Calculated properties

Ti<sub>3</sub>Nb<sub>2</sub>Mo (space group P2<sub>1</sub>/m) by DFT (PBEsol) → resistivity at 300 K 65.7 μΩ cm
DyRu2Si2 (space group No. 139) by r2SCAN meta-GGA → formation energy -0.97 eV/atom
LaTiNbO<sub>6</sub> (space group P312) by r2SCAN, harmonic → lowest optical phonon at Γ (negative if imaginary) by r2SCAN -81 cm⁻¹, highest phonon at Γ without the LO shift by r2SCAN 738 cm⁻¹, lowest phonon among the waves that double the cell (negative if imaginary) by r2SCAN -73 cm⁻¹, most imaginary phonon (negative, or 0 if there is none) by r2SCAN -81 cm⁻¹, top of the phonon spectrum by r2SCAN 752 cm⁻¹
CsYZnTe3 (space group Cmcm), (011) surface by r2SCAN meta-GGA → surface energy 0.29 J/m2
CrNi<sub>9</sub>Al<sub>2</sub> (space group P4/mmm) by r2SCAN meta-GGA → formation energy -0.28 eV/atom
Zr<sub>3</sub>Mn<sub>2</sub>Ga<sub>6</sub> (space group Pmmn) by r2SCAN meta-GGA → density 7.13 g/cm³, energy above competing phases -2 meV/atom, cohesive energy 4.23 eV/atom, states at Fermi level 0.57 per eV per atom
CaMg<sub>3</sub>SiN<sub>4</sub> (space group I4<sub>1</sub>/a) by HSE06 hybrid DFT → formation energy -1.06 eV/atom
ErAgGe (space group P-62m) by r2SCAN meta-GGA → shear modulus 59 GPa, Young's modulus 146 GPa
Li<sub>11</sub>ZrAs<sub>5</sub> (space group Cm) by r2SCAN meta-GGA → formation energy -0.86 eV/atom
MgAlCrO<sub>4</sub> (space group Imma), temperature: 300, mass of: Mg, mass: 58.9 by Boltzmann equation in r2SCAN, with Mg's mass set to 58.9 → mean width of the phonons, as a share of their frequency, at 300 K by the Boltzmann equation in r2SCAN, with one element's mass changed 0.65 %, share of the lattice thermal conductivity that is tunnelling between modes at 300 K by the Boltzmann equation in r2SCAN, with one element's mass changed 1.15 %, share of the heat-carrying phonons' scattering that is by four-phonon collisions at 300 K by the Boltzmann equation in r2SCAN, with one element's mass changed 2.2 %, free path beyond which half of the heat is carried at 300 K by the Boltzmann equation in r2SCAN, with one element's mass changed 138.8 nm
Cd<sub>3</sub>Ti<sub>2</sub>O<sub>7</sub> (space group Cmc2<sub>1</sub>) by Boltzmann equation in r2SCAN → share of the lattice thermal conductivity that is tunnelling between modes at 300 K by the Boltzmann equation in r2SCAN 29.60 %, ratio of the lattice thermal conductivity in r2SCAN at 300 K in the best direction to that in the worst 1.06, lattice thermal conductivity in r2SCAN at 300 K in the worst direction 2.49 W/(m K), mean width of the phonons, as a share of their frequency, in r2SCAN at 300 K 4.4 %, mean lattice thermal conductivity at 300 K by the Boltzmann equation in r2SCAN 2.56 W/(m K)
orthorhombic MgSiN<sub>2</sub> by an optimally tuned hybrid → theoretical band gap 6.39 eV [lab value: band gap = 5.6 eV (wurtzite-type superstructure, orthorhombic, powder, X-ray absorption and emission spectroscopy)]